rock-salt calcium selenide (Fm-3m), (0 0 1) face, 8.9 Å thick film
functional: BLYP
calculated band gap: 2.35 eV
experiment: bulk CaSe (Fm-3m): band gap = 3.85 eV

Au<sub>3</sub>CuSn<sub>4</sub> (C2/m)
functional: SevenNet-l3i5 (machine-learned potential)
E<sub>f</sub>: -0.15 eV per atom

beta-germanium nitride (P6<sub>3</sub>/m), (0001) face, 7.7 Å thick film
functional: GGA-PBE
IP: 5.81 eV

K<sub>2</sub>PtC<sub>2</sub> (P-3m1), (11-20) face, 10.2 Å thick film
functional: GGA-PBEsol
electron affinity χ: 1.73 eV

BaSrCuO3 (Imm2)
functional: SevenNet-l3i5 (machine-learned potential)
remark: without LO-TO splitting
maximum zone-center phonon frequency (no LO-TO splitting): 481 cm-1

LiBeAs (P4/nmm)
functional: vdW-DF-C09
remark: doubtful: the cell isn't fully relaxed
calculated band gap: 1.15 eV

W2PtCuAl8 (P4/mmm), neutral Pt-on-Al antisite, 24-atom cell, from the pure elements
functional: MACE-MPA-0 (machine-learned potential)
ΔE<sub>f</sub>: -0.21 eV

GeIn<sub>2</sub>Te<sub>4</sub> (R-3m), freestanding sheet, number of layers: 1
functional: rev-vdW-DF2
E<sub>f</sub>: -0.15 eV per atom

Mn<sub>2</sub>Fe<sub>4</sub>CoNi (P4mm)
functional: GGA-PBEsol
near-Fermi-level density of states (DOS, window half-width ≈ 0.4 eV): 1.115 states/eV per atom
spin polarization near E<sub>F</sub>: 10.05 %
maximum local spin moment: 2.552 Bohr magnetons
MnFe<sub>2</sub>Co–MnFe<sub>2</sub>Ni mixing energy (P4mm endmembers as reference): 3.716 meV atom⁻¹

NaC (I41/acd), (110) surface, 4.7 Å film
functional: PBE0@PBE
electron affinity χ: 0.47 eV

MoSiC<sub>2</sub> (P-4m2)
functional: r2SCAN meta-GGA
lattice constant a: 3.131 Å
c-axis lattice parameter: 4.795 Å

CuSnO<sub>2</sub>, freestanding sheet
functional: GGA-PBEsol
average nearest-neighbor distance: 2.010 Å
distance between the outermost atomic planes: 2.419 Å
lattice constant a: 5.327 Å
b-axis length: 5.399 Å
mean bond length at the Sn site for 4-fold coordination: 2.232 Å
mean bond length at the Cu site for 4-fold coordination: 1.936 Å

alpha-quartz silica, (0001) face, 16.4 Å thick film
functional: HSE06+D3(BJ)
calculated band gap: 5.59 eV
experiment: bulk SiO2 (quartz, P3121): band gap = 9.0 eV (approximate)

In<sub>3</sub>GaBr<sub>3</sub> (Pm-3m), germanium-for-gallium substitution, 1 out of 4
functional: r2SCAN meta-GGA
remark: doubtful
near-Fermi-level density of states (DOS, window half-width ≈ 0.4 eV): 0.251 states/eV per atom

TiPtSi<sub>2</sub>, film with its surfaces parallel to the (010) planes, film thickness ~11 Å, plane indexed on the ordered lattice, Ge replacing the outermost Si atoms
functional: GGA-PBEsol
work function φ: 4.01 eV

CoPt<sub>2</sub>NiSi<sub>2</sub> (R3m)
functional: GGA-PBEsol
mean atomic volume: 13.5 Å3/atom